DFT (r2SCAN) run on tetragonal MgCdS2 (magnesium cadmium sulfide) in P4/mmm, phosphorus-on-sulfur substitution (PS) (next to 2 Cd and 4 Mg), 1/16 substitution finished: energy of substitution = 2.9 eV
PBE+D3(BJ) run on (11-20)-oriented rhombohedral RbO3Cl surface in R3m, slab thickness = 12.1 Å finished: E_vac − E_VBM = 6.3 eV
DFT (PBE) run on triclinic SiO2 in P1, bismuth-on-silicon substitution (BiSi) (site 3 of 4), 25% Bi substitution finished: net spin magnetic moment per cell = 1 Bohr magnetons, highest spin magnetic moment among all atomic sites = 0.260 Bohr magnetons
MACE-MPA-0 (machine-learned potential) run on hexagonal HfMoN2 (hafnium molybdenum nitride) in P-6 finished: average volume per atom = 12 A^3/atom
DFT-LDA run on YAl2 in Fd-3m, neutral Al vacancy, 24-atom cell finished: D(E) averaged from about 0.4 eV below to about 0.4 eV above EF = 0.636 states/eV per atom
DFT (PBE) run on MgAg2 intermetallic, (001) surface slab, approximately 10 Å in thickness, {0001}-oriented in the parent hexagonal frame, mercury in place of the outermost silver (remark: doubtful: the cells may differ in a second way, such as a distortion that only some of them made, so their differences needn't come from the stated change) finished: electron work function = 4.0 eV
PET-OMAD-S (machine-learned potential) run on monoclinic In3GaN3As in Cm finished: heat of formation = 0.1 eV atom⁻¹
DFT (PBEsol) run on trigonal Hf3ZrNb2N6 (hafnium zirconium niobium nitride) in P3m1, oxygen-on-nitrogen substitution (ON) (site 2 of 6), 1/18 substitution finished: D(E) averaged from about 0.4 eV below to about 0.4 eV above EF = 0.341 states/eV per atom
DFT-LDA run on orthorhombic Ti3Co2PdGe3 (titanium cobalt palladium germanide) in Amm2 finished: D(E) averaged from about 0.4 eV below to about 0.4 eV above EF = 0.831 states/eV per atom, highest spin magnetic moment among all atomic sites = 0.003 Bohr magnetons
DFT (PBEsol) run on (001)-oriented monoclinic Si surface in C2/m, d_slab = 11.0 Å, hydrogen termination finished: E_vac − E_VBM = 4.9 eV
DFT (PBE) run on Al4SiO8 in C2/m, (001) surface, 14.8 Å film finished: specific surface energy = 1.7 J/m^2
DFT (PBEsol) run on tetragonal PtPdSi (platinum palladium silicide) in I-4m2, neutral silicon-on-platinum antisite defect (SiPt), 24-atom supercell at +3% (001) epitaxial strain finished: average nearest-neighbor outward relaxation at the defect site = -0.001 Å, greatest distance moved by any host atom = 0.083 Å
DFT (PBE) run on monoclinic Ge4Si in C2/m, neutral hydrogen interstitial defect (H(i)), Si-rich limit, 30-atom supercell (remark: doubtful: it includes the strain energy of another functional's geometry) finished: E_f = 1.4 eV
HSE06+D3(BJ)-ATM run on monoclinic Y2Sc2InN5 (yttrium scandium indium nitride) in C2/m, carbon-on-nitrogen substitution (CN) (next to 2 In, 1 Sc and 3 Y), 1/15 substitution (remark: doubtful) finished: computed largest spacing between adjacent energy levels near the Fermi level = 0.842 eV, net spin magnetic moment per cell = 1 Bohr magnetons, highest spin magnetic moment among all atomic sites = 0.418 Bohr magnetons
r²SCAN+D4 run on triclinic SbI3Cl8 in P-1, selenium-on-iodine substitution (SeI) (next to 2 I), 16.7% Se substitution finished: net spin magnetic moment per cell = 1 Bohr magnetons, highest spin magnetic moment among all atomic sites = 0.196 Bohr magnetons
DFT (PBE) run on tetragonal LiCuO (lithium copper oxide) in I4/mmm, (110) facet, slab thickness = 12.0 Å finished: specific surface energy = 0.3 J/m^2
DFT (r2SCAN) run on rhombohedral CdZn4S5 (cadmium zinc sulfide) in R3m (remark: doubtful: it includes the strain energy of another functional's geometry) finished: heat of formation = -0.9 eV atom⁻¹
DFT-LDA run on (11-20)-oriented h-BN-type MgO surface, slab thickness = 7.0 Å finished: E_vac − E_VBM = 5.5 eV; vs lab value: MgO (Fm-3m): ionisation energy 6.7 eV (MIES)
DFT (PBEsol) run on TeSe in C2 finished: average volume per atom = 28 A^3/atom
DFT (PBE) run on hexagonal WPb2 intermetallic in P6222, (0001) facet, slab thickness = 12.6 Å finished: electron work function = 4.2 eV
HSEsol run on monoclinic YInSc8Ga2N12 in C2/m (remark: doubtful: it includes the strain energy of another functional's geometry) finished: enthalpy of mixing ΔH_mix from the Cmmm end members YSc4GaN6 and InSc4GaN6 = -8.881 meV/atom
DFT (PBE) run on cubic La2C3 (lanthanum carbide) in I-43d, neutral carbon vacancy defect (VC), simulation box of 40 atoms finished: average nearest-neighbor outward relaxation at the defect site = -0.244 Å, greatest distance moved by any host atom = 0.362 Å
mBJ run on monoclinic InGa2AlSb4 (indium gallium aluminum antimonide) in Cm finished: computed band-gap energy = 0.4 eV
DFT (r2SCAN) run on Sb2SeTe2 in Pm, sheet, 1 layer finished: computed band-gap energy = 0.9 eV; vs lab value: bulk Sb2SeTe2 (alloy, R-3m): band gap 0.42 eV (98 K, FTIR)